- Ba4Mo3O13 (space group I-43m): DFT-PBE mass per unit volume 4.89 g/cm^3, decomposition energy (negative if stable) 67 meV/atom, cohesive energy (E_coh) 5.86 eV atom⁻¹
- LiBH2S (space group Cmme): DFT-r2SCAN average volume per atom 18.5 Å³/atom
- RbLiBeF4 (space group P3): DFT-r2SCAN calculated band gap 7.83 eV
- thorium titanium oxide ThTi2O6 (space group No. 12): DFT-r2SCAN average volume per atom 12.9 Å³/atom; vs expt.: volume = 12.86 Å³/atom (diffraction)
- titanium ruthenium rhodium germanide TiRuRhGe (space group No. 216): DFT-r2SCAN mass per unit volume 9.58 g/cm^3, decomposition energy (negative if stable) 107 meV/atom, cohesive energy (E_coh) 5.75 eV atom⁻¹, N(EF) 0.55 per eV per atom
- CaMgSb (space group I4/mmm): DFT-r2SCAN formation energy -0.87 eV atom⁻¹
- C15 CuBe2: DFT-PBE elastic shear modulus 128 GPa, Young's modulus (Y) 293 GPa
- LiLa2HO3 (space group No. 71): derived from G0W0 with the Bethe-Salpeter equation (from r2SCAN) calculated optical bandgap mismatch relative to a target of 2.1 eV 1.43 eV
- ordered Rb0.5K0.5O (space group No. 59): DFT-r2SCAN magnetic moment per atom 0.00 μB/atom
- rubidium copper rhodium bromide Rb2CuRhBr6 (space group No. 87): HSEsol average volume per atom 27.1 Å³/atom
- ordered Hf0.5Zr0.5Cl3 (space group No. 157): r2SCAN+rVV10 calculated band gap 0.37 eV
- (PH4)(HS) (space group No. 129): r2SCAN+rVV10 calculated band gap 3.26 eV